Calculated properties

Q: What does HSE06 give for CuKTe2 (space group Cccm)?
A: The theoretical smallest direct band-gap energy E_g,dir is 0.16 eV.

Task: estimate the HSE06 result for beta-tridymite SiO2 (space group P63/mmc).
Answer: theoretical smallest direct band-gap energy E_g,dir 7.16 eV
In experiments on SiO2 (P42/mnm), the optical gap is 8.75 eV (single crystal, 290 K, optical absorption threshold).

Q: What does optB86b-vdW give for 1T-SnSe2 (space group P-3m1)?
A: The theoretical smallest direct band-gap energy E_g,dir is 0.76 eV.
As measured, SnSe2 (P-3m1) has a smallest direct gap of 1.62 eV (CdI2 type, single crystal, 300 K, forbidden direct transitions, optical absorption edge).

Q: What does r2SCANh give for ordered Mg0.25Cd0.75O2 (space group R-3)?
A: The theoretical smallest direct band-gap energy E_g,dir is 3.49 eV and the crystal density is 5.86 g/cm^3.

Q: What does r2SCANh give for BiLu2O4Br (space group P4mm)?
A: The theoretical smallest direct band-gap energy E_g,dir is 3.37 eV, the crystal density is 8.73 g/cm^3 and the energy above the convex hull of competing phases is 55 meV atom⁻¹.

Task: estimate the HSE06 result for AlLiK2H6 (space group R-3m).
Answer: theoretical smallest direct band-gap energy E_g,dir 4.05 eV

Task: estimate the HSE06 result for NaSr2IO6 (space group P21/c).
Answer: theoretical smallest direct band-gap energy E_g,dir 4.97 eV, theoretical band gap in the presence of spin-orbit coupling 4.84 eV, crystal density 5.09 g/cm^3 and energy above the convex hull of competing phases -54 meV atom⁻¹

Task: estimate the HSEsol result for CdTlBr3 (space group Pm-3m).
Answer: theoretical smallest direct band-gap energy E_g,dir 2.72 eV, theoretical band gap in the presence of spin-orbit coupling 1.79 eV, crystal density 5.88 g/cm^3 and energy above the convex hull of competing phases 89 meV atom⁻¹

Q: What does r²SCAN give for Be3Li2GeN4 (space group P-3m1)?
A: The theoretical smallest direct band-gap energy E_g,dir is 4.05 eV.

Q: What does r²SCAN give for Cs2P4O11 (space group C2)?
A: The theoretical smallest direct band-gap energy E_g,dir is 5.96 eV.

Task: estimate the HSE06 result for CuY2AgTe4 (space group P3m1).
Answer: theoretical smallest direct band-gap energy E_g,dir 2.11 eV

Q: What does r2SCANh give for alpha-Li3BN2?
A: The theoretical smallest direct band-gap energy E_g,dir is 5.28 eV, the crystal density is 1.79 g/cm^3 and the energy above the convex hull of competing phases is -198 meV atom⁻¹.
Experimentally, Li3BN2 (α, tetragonal, P42212) has a density of 1.75 g/cm³ (experimental density).

Task: estimate the HSE06 result for PdCs2Br4Cl2 (space group I4/mmm).
Answer: theoretical smallest direct band-gap energy E_g,dir 1.55 eV

Task: estimate the HSE06 result for SnGe2Br4 (space group P-3m1).
Answer: theoretical smallest direct band-gap energy E_g,dir 0.69 eV

Q: What does HSE06 give for dolomite-type CaSnB2O6?
A: The theoretical smallest direct band-gap energy E_g,dir is 6.24 eV.

Task: estimate the HSE06+D3 result for ZnAsO2F (space group P1).
Answer: theoretical smallest direct band-gap energy E_g,dir 4.84 eV, crystal density 4.43 g/cm^3 and energy above the convex hull of competing phases 55 meV atom⁻¹

Q: What does HSE06 give for Bi2CuO2Br3 (space group P-42m)?
A: The theoretical smallest direct band-gap energy E_g,dir is 1.84 eV and the theoretical band gap in the presence of spin-orbit coupling is 1.12 eV.

Task: estimate the HSE06 result for Be4LaNaN4 (space group I4/mcm).
Answer: theoretical smallest direct band-gap energy E_g,dir 3.08 eV

Task: estimate the r2SCAN+D4 result for BiBr3 (space group Cmcm).
Answer: theoretical smallest direct band-gap energy E_g,dir 2.44 eV

Task: estimate the HSE06 result for BaNa2Ge4 (space group I-42m).
Answer: theoretical smallest direct band-gap energy E_g,dir 1.36 eV

Task: estimate the r²SCAN result for EuB2O4 (space group Pbcn).
Answer: theoretical smallest direct band-gap energy E_g,dir 0.34 eV

Task: estimate the HSE06+D3 result for CdBiO2Cl (space group P4mm).
Answer: theoretical smallest direct band-gap energy E_g,dir 4.03 eV and crystal density 6.59 g/cm^3

Q: What does HSE06 give for RbCsTeS2 (space group Pmn2_1)?
A: The theoretical smallest direct band-gap energy E_g,dir is 1.82 eV.

Task: estimate the HSE06 result for RhAsS (space group Pca2_1).
Answer: theoretical smallest direct band-gap energy E_g,dir 2.31 eV